First-principles data

Crystal & Space group & System & Functional & Remark & Result & experiment \\
\hline
In2Sc3N5 & C2/m & - & r2SCAN & - & lowest q = 0 optical phonon frequency ν_opt (minus sign if imaginary) 131.0 1/cm & - \\
Cs2KMoF6 & Fm-3m & - & CHGNet 0.3.0 (machine-learned potential) & - & lowest q = 0 optical phonon frequency ν_opt (minus sign if imaginary) -46.17 1/cm & - \\
NiSnIn & Imma & - & r2SCAN & - & enthalpy of formation -0.03 eV/atom & - \\
aluminum monotelluride & R-3m & +1.5% biaxial strain in the (0001) plane & PET-OMat-S+D3(BJ) (machine-learned potential) & - & E(ε) − E(0) 3.474 meV per atom; mean in-plane stress σ∥ (positive = tensile) 1.188 GPa & - \\
B2 CoGa & Pm-3m & - & PET-OMAD-S (machine-learned potential) & - & average volume per atom 11.5 Å^3/atom & volume = 11.98 Å³/atom (diffraction) \\
Zn3GeAl & P63mc & - & HSE06 & doubtful: the k-mesh, or the interpolation on it, may be too coarse & density of states within about 0.2 eV of the Fermi energy 0.300 states/eV per atom & - \\
PdP2O6 & Pmna & +3% uniaxial strain along [100] & MACE-MPA-0 (machine-learned potential) & without LO-TO splitting & highest Γ-point phonon frequency 1099 1/cm & - \\
ScCdNi4 & F-43m & - & r2SCAN & - & density ρ 8.242 g/cm^3; mean nearest-neighbour (NN) spacing 2.540 angstrom; a-axis length 6.811 angstrom; mean bond length between the Cd site and its 16 nearest neighbours 2.854 angstrom & - \\
NbAuAl & Cmcm & - & r2SCAN+D3(BJ)-ATM & - & average volume per atom 16.6 Å^3/atom & - \\
Zr4Al7B & P-6m2 & - & r2SCAN+D3(BJ)-ATM & - & density of states within about 0.4 eV of the Fermi energy 0.324 states/eV per atom & - \\
GeSbTe3 & R3m & - & r2SCAN+rVV10 & - & calculated electronic band gap 0.00 eV & - \\
Cd5S3SeTe & R3m & - & Stillinger-Weber (force field) & - & elastic stiffness coefficient c44 30.35 GPa; ν (Hill average) 0.255; speed of sound (longitudinal, polycrystalline) 4.307 km/s; transverse acoustic velocity vT in polycrystalline form 2.470 km/s; Debye temperature from elastic wave velocities 272.1 K & - \\
CoNi5 & P4/mmm & +1.6% uniaxial strain along [110] & r2SCAN & - & a-axis length 2.463 angstrom; unit-cell edge length c 10.48 angstrom; density ρ 9.206 g/cm^3; mean nearest-neighbour (NN) spacing 2.448 angstrom; minimum first-shell distance around Ni 2.440 angstrom; longest Ni–neighbour distance in the first coordination sphere 2.489 angstrom & - \\
Zn2Sn3O8 & C2/m & - & HSE06 & - & average volume per atom 12.4 Å^3/atom & - \\
MoIr2 & Cmcm & - & HISS+SOC & - & density of states within about 0.2 eV of the Fermi energy 0.478 states/eV per atom & - \\
Cd2SnGeP4 & I-4 & - & r2SCAN & - & a-axis length 5.844 angstrom; unit-cell edge length c 11.23 angstrom; density ρ 4.677 g/cm^3; mean nearest-neighbour (NN) spacing 2.420 angstrom & - \\